crystal; symmetry; case; functional; remark; average volume per atom [Å^3/atom]; experimental value
Mg4HfSiO8; C2/m; -; GGA-PBE; -; 11.0; -
tetragonal ordered W0.5Mo0.5O3; P4/mmm; -; SevenNet-l3i5 (machine-learned potential); -; 14.3; -
α-PtO2; P-3m1; +2.4% biaxial strain in the (0001) plane; PET-MAD-S 1.6+D3(BJ) (machine-learned potential); -; 11.6; -
tetragonal PdCoGeSi; P4mm; -; SevenNet-l3i5 (machine-learned potential); doubtful: it relaxed to a cell whose proportions differ from the given one's by over 8%; 14.0; -
hexagonal Cu6GaBi; P-6m2; ε_biax = +1% in the (0001) plane; PET-OMat-S (machine-learned potential); -; 14.6; -
wurtzite MgO; P63mc; -; rigid-ion Morse (force field); -; 12.1; MgO (Fm-3m): volume 9.35 Å³/atom (300 K, diffraction)
YSbO4; Cmmm; at 7.5 GPa; MACE-MPA-0 (machine-learned potential); -; 13.2; -
monoclinic TaNbO5; Pm; -; PET-MAD-S 1.6+D3(BJ) (machine-learned potential); -; 13.7; -
tetragonal BaCuSnO4; I4mm; -; PET-OMAD-S (machine-learned potential); -; 13.5; -
tetragonal Ru2Co2Cu3Al7; P4mm; ε_biax = +0.8% in the (001) plane; GGA-PBE; -; 13.0; -
rock-salt TiC; Fm-3m; -; GGA-PBE; -; 10.2; volume 10.13 Å³/atom (diffraction)
hcp Ru; P63/mmc; -; DFT-LDA; -; 13.2; volume 13.57 Å³/atom (diffraction)
rhombohedral ordered In0.5Al0.5Sb; R3m; -; MACE-MPA-0 (machine-learned potential); -; 32.9; -
RuMnO4; C2/m; -; PBE+U; -; 14.4; -
NbVO4; Cmmm; +2.25% biaxial strain in the (001) plane; MACE-MPA-0 (machine-learned potential); not the ground state; 12.0; -
rhombohedral BiSbTe3; R3m; -; PBEsol+D3; -; 32.2; -
MnFePtNi9; Amm2; +4.5% uniaxial strain along [100]; PET-OMat-S (machine-learned potential); -; 11.7; -
orthorhombic PtGe2; Pnnm; ε_biax = +0.5% in the (100) plane; GGA-PBE; -; 18.3; unstrained PtGe2 (Pnnm): volume 17.39 Å³/atom (diffraction)
trigonal HfSnSi2O8; P3; under 4 GPa; r²SCAN; -; 18.1; -
hexagonal Mo3ReS8; P-6m2; -; GFN1-xTB (tight binding); doubtful: it relaxed to a cell whose proportions differ from the given one's by over 8%; 17.7; -
L12 TiZn3; Pm-3m; -; DFT-LDA; -; 13.8; volume 15.20 Å³/atom (diffraction)
tetragonal Sr2ZrNbO6; P4/mmm; -; MACE-MPA-0 (machine-learned potential); -; 14.2; -
CdHgBe3Se5; Imm2; -1.2% uniaxial strain along [100]; GGA-PBE; -; 21.7; -
Fe3Al; Fm-3m; -; PET-OMat-S (machine-learned potential); -; 11.7; -